GaNaTe2 (No. 140) by HSE06 => calculated band gap 0.86 eV
orthorhombic Na$_2$ZnSe$_2$ (Ibam) by HSE06 => calculated band gap 2.94 eV; vs measured: band gap 2.9 eV (powder, diffuse reflectance)